| Compound | Symmetry | Case | Functional | Remark | Highest optical phonon frequency at Γ [1/cm] | lab value |
|---|---|---|---|---|---|---|
| NiCo₃AgNb | #160 | (0001) in-plane biaxial strain of -0.75% | CHGNet 0.3.0 (machine-learned potential) | without LO-TO splitting | 281 | - |
| D022 TaAl3 | I4/mmm | -1% biaxial strain in the (001) plane | GGA-PBEsol | without LO-TO splitting | 375 | - |
| ScNbO₄ (scandium niobate) | #88 | - | GGA-PBEsol | without LO-TO splitting | 776 | - |
| hexagonal Pd₂Ge | #189 | (0001) in-plane biaxial strain of +3% | HSE | without LO-TO splitting | 219 | - |
| PtIrSi | #216 | - | LDA | without LO-TO splitting | 375 | - |
| Ti₂Si₃C₅ | #160 | - | GGA-PBEsol | without LO-TO splitting | 839 | - |
| CuCNSe | R3m | - | r²SCAN | without LO-TO splitting | 2221 | - |
| InCu₂Ta | #225 | (110) in-plane biaxial strain of +1% | PET-OMat-S (machine-learned potential) | without LO-TO splitting | 178 | - |
| SnOsTaLi | #216 | - | PET-OMat-S (machine-learned potential) | without LO-TO splitting | 396 | - |
| LuMo5 | P4/mmm | +0.5% uniaxial strain along [100] | r²SCAN | without LO-TO splitting | 264 | - |
| Sn3CSi2 | Imm2 | - | PET-OMAD-S (machine-learned potential) | without LO-TO splitting | 847 | - |
| Hg₂GeSiAs₄ | #82 | [001] axis strained uniaxially by -1% | r²SCAN | without LO-TO splitting | 368 | - |
| Au2Cu2Sn | I4mm | - | MACE-MPA-0 (machine-learned potential) | without LO-TO splitting | 141 | - |
| Sn2CGe | P63mc | -1.2% biaxial strain in the (10-10) plane | GGA-PBEsol | without LO-TO splitting | 544 | - |
| LiInSe2 | I-42d | on the lattice of LiGaSe2 | r2SCAN+D4 | without LO-TO splitting | 433 | - |
| Ni₃Ba | #166 | [0001] axis strained uniaxially by -2% | GGA-PBEsol | without LO-TO splitting | 271 | - |
| Li3Ti3Ir3SnSi2 | Imm2 | +0.75% biaxial strain in the (100) plane | PET-OMAD-S (machine-learned potential) | without LO-TO splitting | 474 | - |
| HfTiZr₂N₄ | #139 | - | GGA-PBEsol | without LO-TO splitting | 559 | - |
| LaAgGa2Al | I-4m2 | - | GGA-PBEsol | without LO-TO splitting | 263 | - |
| Zn₂SnCdTe₄ | #12 | (010) in-plane biaxial strain of +1% | r²SCAN | without LO-TO splitting | 142 | - |
| zinc-blende GaAs | F-43m | - | r²SCAN | doubtful: the result may have an error that comes from the set-up or the analysis; without LO-TO splitting | 265 | highest zone-centre phonon = 269 cm⁻¹ (far-infrared ellipsometry) |
| Hg₂Zn₄Se₂TeS₃ | #5 | - | r²SCAN | without LO-TO splitting | 291 | - |
| SnPbIn₂Rb₂ | #99 | - | r²SCAN | without LO-TO splitting | 136 | - |
| AlTa₃C₂ MAX phase | - | - | HSE | without LO-TO splitting | 724 | - |